{"compound": "SbS", "space_group": "P3̄m1", "system": "ε_biax = +0.5% in the (0001) plane", "method": "rVV10", "strain-induced change in total energy [meV atom⁻¹]": 0.362, "direction-averaged in-plane stress σ_ip (positive for tension) [GPa]": 0.436}
{"compound": "C12H12CrO6", "space_group": "R3", "system": "at 0.5 GPa", "method": "PET-OMAD-S+D3(BJ) (machine-learned potential)", "wavenumber of the lowest-lying optical phonon at the Brillouin zone centre (negative if imaginary) [cm-1]": 71.44}
{"compound": "SrTiO₃", "space_group": "I4/m", "system": "ε_biax = +2% in the (001) plane", "lab value": "SrTiO3 (Pm-3m): electron mass = 1.8 mₑ (roughly, a density-of-states mass, at light doping, below 9 K, from the electronic specific heat, on Nb-doped single crystals)", "method": "LAK", "remark": "doubtful", "electron effective mass m* [m_0]": 2.51}
{"compound": "CaV₂O₂F₈", "space_group": "C2/m", "system": "at 1 GPa", "method": "rev-vdW-DF2", "mass density [g/cm³]": 3.093, "mean distance to the closest neighbouring atom [Å]": 1.794, "⟨d⟩ from the Ca site to its 6 NNs [Å]": 2.340}